First-principles data

At the r²SCAN level, Zr$_2$FeSb$_2$ [#31] shows a maximum local moment m$_{max}$ of 2.01 μ_B, a net magnetization of 0.00 T, an absolute DOS spin polarization at E$_F$ of 0.0 % and a FM stabilisation energy against the most favourable competing order of -21.5 meV per magnetic atom. According to r2SCAN+U, Mn$_7$O$_{12}$ [#2] has a maximum local moment m$_{max}$ of 4.02 μ_B, a net magnetization of 0.00 T and a FM stabilisation energy against the most favourable competing order of -9 meV per magnetic atom. At the PBE level, U$_4$Ru$_7$Si$_6$ [#229] shows a maximum local moment m$_{max}$ of 0.83 μ_B, a net magnetization of 0.12 T, an absolute DOS spin polarization at E$_F$ of 57 % and a FM stabilisation energy against the most favourable competing order of 9 meV per magnetic atom. At the r²SCAN level, EuB2O2F4 [P1] (remark: the magnetic order is undecided) shows a maximum local moment m$_{max}$ of 6.80 μ_B, a net magnetization of 0.80 T and a FM stabilisation energy against the most favourable competing order of 0.0 meV per magnetic atom. At the r2SCAN+U level, MnV$_4$O$_5$ [#2] shows a maximum local moment m$_{max}$ of 4.18 μ_B, a net magnetization of 0.00 T and a FM stabilisation energy against the most favourable competing order of -250 meV per magnetic atom. According to r²SCAN, BaCaMn$_4$As$_4$ [#123] has a maximum local moment m$_{max}$ of 3.87 μ_B, a net magnetization of 0.00 T and a FM stabilisation energy against the most favourable competing order of -418 meV per magnetic atom. At the r²SCAN level, GdPtAs [#194] shows a maximum local moment m$_{max}$ of 7.06 μ_B, a net magnetization of 1.34 T, an absolute DOS spin polarization at E$_F$ of 34 % and a FM stabilisation energy against the most favourable competing order of 8 meV per magnetic atom. According to PBE, Gd$_2$CdS$_4$ [#227] has a maximum local moment m$_{max}$ of 6.89 μ_B, a net magnetization of 0.00 T and a FM stabilisation energy against the most favourable competing order of -5 meV per magnetic atom. According to r²SCAN, Na3MnSe4 [I-43m] has a maximum local moment m$_{max}$ of 2.32 μ_B, a net magnetization of 0.00 T and a FM stabilisation energy against the most favourable competing order of -21.8 meV per magnetic atom. According to r²SCAN, Fe$_3$BN$_3$ [#99] (remark: the magnetic order is undecided) has a maximum local moment m$_{max}$ of 3.18 μ_B, a net magnetization of 0.57 T, an absolute DOS spin polarization at E$_F$ of 3 % and a FM stabilisation energy against the most favourable competing order of -79 meV per magnetic atom. At the r²SCAN level, GdPdPt [#62] (remark: the magnetic order is undecided) shows a maximum local moment m$_{max}$ of 7.03 μ_B, a net magnetization of 0.00 T, an absolute DOS spin polarization at E$_F$ of 0.0 % and a FM stabilisation energy against the most favourable competing order of -2 meV per magnetic atom. At the r2SCAN+U level, Ra$_2$NiPoO$_6$ [#166] shows a maximum local moment m$_{max}$ of 1.64 μ_B, a net magnetization of 0.00 T and a FM stabilisation energy against the most favourable competing order of -42.2 meV per magnetic atom. According to r2SCAN+U+rVV10, LiTl$_2$FeCl$_6$ [#225] has a maximum local moment m$_{max}$ of 4.06 μ_B, a net magnetization of 0.00 T and a FM stabilisation energy against the most favourable competing order of -10.5 meV per magnetic atom. According to r²SCAN, MnAsO$_4$ [#15] has a maximum local moment m$_{max}$ of 3.25 μ_B, a net magnetization of 0.66 T and a FM stabilisation energy against the most favourable competing order of 2 meV per magnetic atom. According to r²SCAN, VMnCoB$_2$ [#44] has a maximum local moment m$_{max}$ of 2.56 μ_B, a net magnetization of 0.48 T, an absolute DOS spin polarization at E$_F$ of 44 % and a FM stabilisation energy against the most favourable competing order of 79 meV per magnetic atom. According to r2SCAN+U, ZnVBrCl$_3$ [#26] has a maximum local moment m$_{max}$ of 2.40 μ_B, a net magnetization of 0.00 T and a FM stabilisation energy against the most favourable competing order of -117 meV per magnetic atom. At the r2SCAN+U level, K$_2$NiF$_5$ [#65] shows a maximum local moment m$_{max}$ of 0.90 μ_B, a net magnetization of 0.00 T and a FM stabilisation energy against the most favourable competing order of -89 meV per magnetic atom. At the r²SCAN level, Li$_2$FeS$_2$ [#7] shows a maximum local moment m$_{max}$ of 3.24 μ_B and a net magnetization of 0.00 T. At the r²SCAN level, Mn3CuN [P4/mmm] shows a maximum local moment m$_{max}$ of 3.44 μ_B, a net magnetization of 0.00 T, an absolute DOS spin polarization at E$_F$ of 0.0 % and a FM stabilisation energy against the most favourable competing order of -197 meV per magnetic atom. In the lab, Mn3CuN (P4/mmm) shows an ordered moment of 2.85 μB (tetragonal, for Mn, Mn I and II sites, approximate). According to r2SCAN+U, Fe$_2$OF$_4$ [#121] has a maximum local moment m$_{max}$ of 3.75 μ_B, a net magnetization of 0.00 T and a FM stabilisation energy against the most favourable competing order of -270 meV per magnetic atom. According to r2SCAN+U, Li$_2$CoSnO$_4$ [#119] has a maximum local moment m$_{max}$ of 2.58 μ_B, a net magnetization of 0.00 T and a FM stabilisation energy against the most favourable competing order of -49 meV per magnetic atom. At the r²SCAN level, CoIrBe$_2$ [#225] shows a maximum local moment m$_{max}$ of 1.37 μ_B, a net magnetization of 0.00 T, an absolute DOS spin polarization at E$_F$ of 0.0 % and a FM stabilisation energy against the most favourable competing order of -39 meV per magnetic atom. According to r²SCAN, NiTiS$_2$ [#164] has a maximum local moment m$_{max}$ of 0.70 μ_B, a net magnetization of 0.03 T and an absolute DOS spin polarization at E$_F$ of 52 %. According to r²SCAN, Dy$_2$CoTcO$_6$ [#11] (remark: 4f moments left out) has a maximum local moment m$_{max}$ of 2.44 μ_B, a net magnetization of 0.00 T and a FM stabilisation energy against the most favourable competing order of -66 meV per magnetic atom. At the r2SCAN+rVV10 level, Cr3COF3 [Imm2] (remark: the magnetic order is undecided) shows a maximum local moment m$_{max}$ of 2.53 μ_B, a net magnetization of 0.41 T and a FM stabilisation energy against the most favourable competing order of -140 meV per magnetic atom. At the r2SCANh level, Cs$_2$AgF$_6$ [#139] shows a maximum local moment m$_{max}$ of 0.39 μ_B, a net magnetization of 0.00 T and a FM stabilisation energy against the most favourable competing order of 0.0 meV per magnetic atom. According to PBE, CrSeCl [#198] has a maximum local moment m$_{max}$ of 2.97 μ_B, a net magnetization of 0.60 T, an absolute DOS spin polarization at E$_F$ of 100 % and a FM stabilisation energy against the most favourable competing order of 9 meV per magnetic atom. According to r²SCAN, KOs(PO$_4$)$_2$ [#12] has a maximum local moment m$_{max}$ of 1.30 μ_B, a net magnetization of 0.00 T and a FM stabilisation energy against the most favourable competing order of -66.8 meV per magnetic atom. According to r2SCAN+rVV10, CoMnO$_3$(OH) [#6] has a maximum local moment m$_{max}$ of 2.42 μ_B, a net magnetization of 0.00 T and a FM stabilisation energy against the most favourable competing order of -34 meV per magnetic atom. According to r²SCAN, ZrVCo$_4$Ga$_2$ [#123] has a maximum local moment m$_{max}$ of 1.27 μ_B, a net magnetization of 0.00 T, an absolute DOS spin polarization at E$_F$ of 0.0 % and a FM stabilisation energy against the most favourable competing order of -34 meV per magnetic atom. According to r2SCAN+rVV10, Ag$_2$ReBr$_6$ [#148] has a maximum local moment m$_{max}$ of 1.93 μ_B, a net magnetization of 0.00 T and a FM stabilisation energy against the most favourable competing order of -27 meV per magnetic atom. At the r²SCAN level, YbAs [#225] shows a maximum local moment m$_{max}$ of 0.47 μ_B, a net magnetization of 0.00 T, an absolute DOS spin polarization at E$_F$ of 0.0 % and a FM stabilisation energy against the most favourable competing order of -21 meV per magnetic atom. Experiment gives it an ordered moment of 0.85 μB (for Yb).